| Compound | Symmetry | measured | Theory | Result |
|---|---|---|---|---|
| Fe(NH3)2PO4 | P21/c, monoclinic | - | r²SCAN+U | E_hull 0.0 meV atom⁻¹; mass density 2.50 g cm⁻³ |
| RhSbTe4 | P2/m, monoclinic | - | r²SCAN+rVV10 | reflectance at 450 nm 65 %; reflectance at 550 nm 64 %; reflectance at 633 nm 62 %; reflectance at 650 nm 62 % |
| TiTeSe4 | P2/m, monoclinic | - | r²SCAN+rVV10 | Bader partial charge averaged over Ti sites 1.73 e; Bader partial charge averaged over Te sites 0.93 e; Bader partial charge averaged over Se sites -0.67 e |
| Sc8As3Te4S | R-3m, rhombohedral | - | r2SCAN | average Bader volume per Sc atom 11.8 Å^3; average Bader volume per As atom 30.9 Å^3; average Bader volume per Te atom 36.7 Å^3; average Bader volume per S atom 27.1 Å^3 |
| Na2Ag2CdCl6 | C2/m, monoclinic | - | r²SCAN shifted to the HSE06 gap | refractive index at 589 nm in a direction 15° from the a axis 1.83; n (E ∥ b, λ = 589 nm) 1.84; principal refractive index at 589 nm (axis inclined 34° to c) 1.84 |
| Sr2Ni3ZnAs4 | P-4m2, tetragonal | - | r2SCAN | Sr 4d projected DOS at the Fermi level (states/eV per Sr atom) 0.15; Ni 3d projected DOS at the Fermi level (states/eV per Ni atom) 0.60; Zn 3d projected DOS at the Fermi level (states/eV per Zn atom) 0.011; As 4s projected DOS at the Fermi level (states/eV per As atom) 0.022; As 4p projected DOS at the Fermi level (states/eV per As atom) 0.30 |
| Sr2Sb2Te | I4/mmm, tetragonal | - | r²SCAN+rVV10 | minimum Sb–Sb interatomic distance 3.05 angstrom; Sr–Sb nearest-neighbor distance 3.39 angstrom; Sr–Te nearest-neighbor distance 3.56 angstrom |
| Ta2Pd | P4/nmm | - | r2SCAN | Ta 5d projected DOS at the Fermi level (states/eV per Ta atom) 0.84; Pd 4d projected DOS at the Fermi level (states/eV per Pd atom) 0.24 |
| Cs3ZnI5 | Pnma, orthorhombic | optical gap 4.33 eV (zero-dimensional halide with isolated ZnI4 tetrahedra, diffuse reflectance) | HSE06 | theoretical direct band gap 4.27 eV; theoretical Eg (with SOC) 3.99 eV; theoretical SOC-corrected minimum direct gap 3.99 eV |
| ZrNi2Si2 | P4/nmm, tetragonal | - | r2SCAN | average interband dielectric loss factor ε″ over the 800–2500 nm band 27 |
| TbHoCF2 | P3m1, trigonal | - | r2SCAN | m*_DOS (electrons) 1.4 m_0; 300 K effective density of conduction-band states NC 4e+19 cm⁻³; energy separation between the two lowest conduction bands 3.04 eV; hole mass 2.3 m_0; m*_DOS,h 8.2 m_0; effective DOS Nv (T = 300 K) 5.9e+20 cm⁻³ |
| K2Sc2HfSe6 | C2/m, monoclinic | - | r²SCAN+rVV10 | electron effective mass 0.71 m_0 |
| TlCeCuS3 | Cmcm, orthorhombic | - | r2SCAN | hole effective mass along [100] 1.1 m_0; hole effective mass along the b axis 2.7 m_0; hole effective mass along the c axis 6.1 m_0 |
| ScAg2 | I4/mmm, tetragonal | - | r2SCAN | imaginary part of the dielectric constant due to interband transitions at 3 eV 8.6; imaginary part of the dielectric constant due to interband transitions at 5 eV 7.2 |
| CuInHfSe4 | Imma | - | r2SCAN | E(VB) − E(VB−1) 0.00 eV |
| LaMn2B6 | Immm, orthorhombic | - | r2SCAN | product of resistivity and electron mean free path along the least favourable axis 29.8 ×10⁻¹⁶ Ω m² |
| MoRu2Zn | Fm-3m, cubic | - | r2SCAN | Mo–Ru nearest-neighbor distance 2.63 angstrom; Ru–Zn nearest-neighbor distance 2.63 angstrom |
| Ni4Ga3 | R-3 | - | r2SCAN | reflectance at 450 nm 38 %; reflectance at 550 nm 45 %; reflectance at 633 nm 53 %; reflectance at 650 nm 54 % |
| (NH4)2SnP4O13 | P-1, triclinic | - | r²SCAN+rVV10 | volume per atom 10.5 Å3/atom |
| Li4CuZnGa2 | P-4m2, tetragonal | - | r2SCAN | Cu–Ga nearest-neighbor distance 2.57 angstrom; Li–Ga nearest-neighbor distance 2.57 angstrom; minimum Li–Li interatomic distance 2.58 angstrom; Li–Zn nearest-neighbor distance 2.64 angstrom |
| Ti4Pd5 | P63/mcm, hexagonal | - | r2SCAN | average Bader volume per Ti atom 10.5 Å^3; average Bader volume per Pd atom 19.6 Å^3 |
| Rb2CoBr2F2 | C2/m, monoclinic | - | r²SCAN+U+rVV10 | avg. spin mag. moment per Co (own + induced) 3 μ_B |
| AgZn2In | Cm | - | r2SCAN | imaginary part of the dielectric constant due to interband transitions at 3 eV 9.9; imaginary part of the dielectric constant due to interband transitions at 5 eV 1.7 |
| Ca2InBi6 | C2/m, monoclinic | - | r²SCAN+rVV10 | average Bader volume per Ca atom 15.2 Å^3; average Bader volume per In atom 28.4 Å^3; average Bader volume per Bi atom 36.6 Å^3 |
| Ag6CoF12 | P-1, triclinic | - | HSE06 | size of the largest magnetic moment inside any cobalt atomic sphere 3.16 μ_B; size of the largest magnetic moment inside any silver atomic sphere 0.46 μ_B; size of the largest magnetic moment inside any fluorine atomic sphere 0.14 μ_B |
| Ca2Ir5Si4 | Fmmm, orthorhombic | - | r2SCAN | formation energy -0.86 eV per atom |
| ordered Sb2Se2.625S0.375 | P-1, triclinic | - | r²SCAN+rVV10 | [1−10] hole mass 0.77 m_0; [110] hole mass 1.2 m_0; hole effective mass mh* normal to the (001) plane 2.8 m_0 |
| MnPd2Cu | I4/mmm, tetragonal | - | r2SCAN | magnitude of the Pd quadrupole coupling constant 83.6 MHz; frequency of the uppermost Pd NQR line 25.1 MHz; EFG Vzz (Cu) -1.80 ×10²¹ V/m²; EFG asymmetry parameter η at the Cu site 0.00; magnitude of the Cu quadrupole coupling constant 9.60 MHz; frequency of the uppermost Cu NQR line 4.80 MHz |
| olivine magnesium orthosilicate | - | band gap 8.8 eV (forsterite, 298 K, approximate value) | GW (G₀W₀@r²SCAN) | theoretical direct band gap 8.39 eV; quasiparticle renormalization factor Z at the VBM 0.81; quasiparticle renormalization factor Z at the CBM 0.87 |
| Cs2CdI2Cl2 | I4/mmm, tetragonal | - | r²SCAN+rVV10 | EFG Vzz (Cs) 1.94 ×10²¹ V/m²; EFG asymmetry parameter η at the Cs site 0.00; magnitude of the Cs quadrupole coupling constant 0.161 MHz; frequency of the uppermost Cs NQR line 0.034 MHz; EFG Vzz (Cd) -5.73 ×10²¹ V/m²; EFG asymmetry parameter η at the Cd site 0.00 |
| Sr4Pd3Bi8 | P-4m2, tetragonal | - | r²SCAN+rVV10 | DOS(EF) (with SOC) 0.57 per eV per atom |
| KSn2VBr8 | P-1, triclinic | - | r²SCAN+U+rVV10 | average Bader volume per K atom 23.3 Å^3; average Bader volume per Sn atom 26.0 Å^3; average Bader volume per V atom 10.3 Å^3; average Bader volume per Br atom 36.6 Å^3 |